Compound & Space group & System & Theory & Remark & Result & experiment \\
\hline
SrSnBi₂ & I4/mmm & [110] axis strained uniaxially by +0.8% & PBEsol & - & cell parameter a 4.853 Å; lattice constant c 20.57 Å; calculated density 8.561 g/cm^3; mean nearest-neighbour (NN) spacing 3.422 Å; minimum first-shell distance around Bi 3.419 Å; d_max from Bi to its first coordination shell 3.612 Å & - \\
PtNiGe2 & P21/m & +1.5% biaxial strain in the (001) plane & PW91 & - & density of electronic states g(E) within roughly 0.2 eV on either side of the Fermi level 0.333 states/eV per atom & - \\
Cs2AgCuO2 & C2/m & - & AM05 & - & average volume per atom 28.3 Å³/atom & - \\
CuZnCl₄ & P4̄m2 & - & PBE+D3(BJ) & - & cell parameter a 3.640 Å; lattice constant c 10.58 Å; calculated density 3.208 g/cm^3; mean nearest-neighbour (NN) spacing 2.265 Å; minimum first-shell distance around Cu 2.244 Å; d_max from Cu to its first coordination shell 2.244 Å & - \\
CuIn3 & Pm-3m & - & PBEsol & - & average volume per atom 21.0 Å³/atom & - \\
VCrBr₆ & - & two-dimensional crystal & HSE06 & doubtful: the run may have ended in a false, metastable or unconverged electronic or spin state & vacuum work function 6.31 eV & - \\
TaNbRu₂ & P4/mmm & (001) biaxial strain, ε = -0.8% & PBEsol & doubtful & energy relative to the unstrained structure 2.113 meV per atom & - \\
AlVO₄ & Cmmm & - & PBE & without LO-TO splitting & highest Γ-point phonon frequency 790 cm^-1 & - \\
Zn₃SiO₅ & R3m & - & HSE06@PBE & - & theoretical smallest direct gap 2.979 eV & - \\
ZrTi₂N₃ & P3̄m1 & - & PET-OMat-S (machine-learned potential) & - & E_form -1.75 eV per atom & - \\
TaNbSe₂Te₂ & P3m1 & - & rev-vdW-DF2 & - & density of electronic states g(E) within roughly 0.2 eV on either side of the Fermi level 0.945 states/eV per atom & - \\
Pb2InNbO6 & Amm2 & +2% biaxial strain in the (100) plane & HSE06 & - & theoretical E_g 3.80 eV & - \\
B₆P & R3̄m & external pressure of 3 GPa & HSE06@PBE & - & theoretical E_g 3.24 eV & B6P (rhombohedral, R-3m) at ambient pressure: band gap = 3.4 eV (298 K, indirect) \\
MnZnS2 & P-3m1 & - & PBE & not the ground state & average volume per atom 17.2 Å³/atom & - \\
FeCo₂NiB₂ & Cm & - & LDA & doubtful: it includes the strain energy of another functional's geometry & E_form -0.32 eV per atom & - \\
rhombohedral LaNiO₃ & - & - & r²SCAN & - & largest on-site spin moment 1.030 μB & - \\
Ta₂W₃CN₄ & P6̄m2 & (112̄0) biaxial strain, ε = +2% & PBEsol & - & density of electronic states g(E) within roughly 0.2 eV on either side of the Fermi level 0.401 states/eV per atom; energy relative to the unstrained structure 19.79 meV per atom; avg. in-plane stress (+ = tension) 14.90 GPa & - \\
PbSiC₂ & P6̄m2 & - & r2SCAN+rVV10 & - & G_VRH 25.96 GPa; VRH-averaged elastic modulus E 69.32 GPa; C11 304.0 GPa; C12 186.5 GPa; C13 6.86 GPa; C33 26.62 GPa & - \\
Co₃Fe & C2/m & (001) biaxial strain, ε = +2.4% & MEAM (force field) & - & average volume per atom 11.5 Å³/atom & - \\
Cs2RbF3 & I4/mmm & -1.2% biaxial strain in the (110) plane & PBE & - & theoretical E_g 5.24 eV & - \\
CdZnSSe & Pmm2 & (001) biaxial strain, ε = +1.6% & SevenNet-0 (machine-learned potential) & - & average volume per atom 25.0 Å³/atom & - \\
AuCl & P42/ncm & - & optB88-vdW & - & average volume per atom 25.1 Å³/atom & - \\
δ3-MoN & - & - & PET-OMat-S (machine-learned potential) & - & average volume per atom 10.1 Å³/atom & volume = 10.01 Å³/atom (diffraction) \\
K₆TaNbO₁₆ & C2 & - & MACE-MPA-0+D3(BJ) (machine-learned potential) & - & average volume per atom 15.7 Å³/atom & - \\